According to r2SCAN, the K2MgGeTe4(110) surface [I-42m] has a r²SCAN adsorption energy E_ads of molecularly adsorbed CH4 of -0.10 eV. According to r2SCAN+U+rVV10, ZnAu2O4 [I4_1/amd] has an atomic volume of 14 Å³ per atom. At the r2SCAN level, ScFe3Si2 [P6/mmm] shows a ρ_calc of 5.54 g/cm^3, a decomposition energy (negative if stable) of 6 meV/atom, an E_coh per atom of 5.03 eV per atom and a DOS at E_F of 0.17 per eV per atom. According to HSE06, Sr2H2Te [I4/mmm] has a net magnetization of 0.0 Bohr magnetons per atom. At the HSE06 level, CsAsTeO6 [Imma] shows an atomic volume of 13 Å³ per atom. Experimentally, Ca2Mn3O8 (C2/m) has an ordered moment of 2.5 μB (for Mn, give or take 0.2, the larger of two Mn sites' moments, at 4 K, by neutron diffraction, on a powder). According to r2SCAN, Ca2Mn3O8 [R-3m] (remark: the magnetic order is undecided) has a largest local moment of 2.55 μ_B, a μ_0M_s of 0.70 T and an E(lowest non-FM order) − E(FM) of 0.0 meV per magnetic atom. At the r2SCAN level, the Zr2CdIn3(131) surface [Cmmm] (remark: on (131), with the saddle 0.11 eV below the gas) shows a dissociative adsorption barrier of gas-phase NH3 (r2SCAN) of 0.00 eV. At the RPBE level, the ordered PtSe0.5S0.5(110) surface [P-4m2] (remark: on (110), C next to Pt, O to Se, at a higher saddle than the lowest, with the bond at 1.71 Å) shows an E_TS for CO2 dissociation in RPBE of 2.23 eV. At the r2SCAN level, the NaMgSb(001) surface [P4/nmm] shows an ionization energy of 3.2 eV. According to r2SCAN, Nb5ZnSb2 [I4/mcm] has a K_0 of 172 GPa. At the r2SCAN level, RbWOBr4 [C2/m] shows an atomic volume of 29 Å³ per atom. At the the study of doping limits (r2SCAN, against HSE06's band edges) level, KSbO2 [C2/c] shows a p-type pinning level E_pin − E_VBM of 0.33 eV and an n-type doping limit below the conduction band minimum of 0.11 eV. According to r2SCAN, Cu56Si8N [F-43m] (no spin) has an E_form of 0.0 eV per atom. According to HSE06, In10Sn6S21 [P1] has a theoretical E_g (direct) of 1.34 eV and a theoretical fundamental gap including spin–orbit effects of 1.31 eV. According to GW (G₀W₀@r2SCAN), PbHg7Zn8S16 [P1] (start: r²SCAN) has a theoretical E_gap of 1.6 eV. At the r2SCAN level, HoNi5Ga7 [Imm2] (remark: 4f moments left out) shows a net magnetization of 0.0 Bohr magnetons per atom. According to r2SCAN+rVV10, Rb3NbSe4 [Pnma] has an atomic volume of 35 Å³ per atom. According to r2SCAN, chalcopyrite-type NaPN2 has a K_0 of 143 GPa. According to r2SCAN with spin-orbit coupling, by independent particles and with the shift to HSE06's gap, at long wavelengths, PbS3 [P2_1/m] (gap: HSE06, wavelength: 589, thickness: 500) has an index of refraction n(λ → ∞) at the independent-particle level with spin-orbit effects of 3.51 and an independent-particle birefringence in the long-wavelength limit including SOC of 0.692. According to r2SCAN, In2Te2S [Imm2] has an atomic volume of 34 Å³ per atom. At the r2SCAN level, NaTiSi2O6 [C2/c] shows a shear modulus μ of 62 GPa and a Young modulus of 156 GPa. According to r2SCAN, HfTi2C3 [Immm] has a shear modulus μ of 187 GPa and a Young modulus of 450 GPa. According to r2SCAN, thiogallate-type CdAl2S4 has an optical dielectric constant calculated with r2SCAN of 4.65. At the G₀W₀@r2SCAN, with spin-orbit coupling where it matters, averaged at 300 K, over all directions level, tetragonal BaO2 (start: r²SCAN, carriers: holes) shows a G₀W₀ mean hole effective mass m_h* of 2.81 m_0. According to r2SCAN, ZnInGaO4 [R3m] has a separation between the STH level and the top of the valence band of 0.98 eV, a self-trapped hole (STH) binding energy of 0.25 eV and a depth of the small hole polaron state localised on oxygen of 0.00 eV. At the r2SCAN level, the Sc2Ti3Si4(101) surface [Pnma] (slab: large) shows a H adsorption energy (r2SCAN) of -1.22 eV. At the r2SCAN, against HSE06's band edges level, Sn on O's site in PbZrO3 [Pbam] shows a peak emission energy E_em of the defect of 1.74 eV and a classical capture barrier of 0.87 eV. At the r2SCAN level, stannite CuZn2GaSe4 [I-42m] shows a net magnetization of 0.0 Bohr magnetons per atom. At the HSE06 level, NiGeO3 [R-3] shows a largest local moment of 1.71 μ_B, a μ_0M_s of 0.00 T and an E(lowest non-FM order) − E(FM) of -2 meV per magnetic atom. According to PBEsol, Ba3Au3Zn2 [Cmcm] has a shear modulus μ of 13 GPa and a Young modulus of 34 GPa. According to r2SCAN, D022 VPd3 has a ρ_calc of 10.51 g/cm^3, a decomposition energy (negative if stable) of -23 meV/atom and a DOS at E_F of 0.74 per eV per atom. At the r2SCAN+rVV10 level, Rb3CuSe2 [R-3c] shows a net magnetization of 0.0 Bohr magnetons per atom.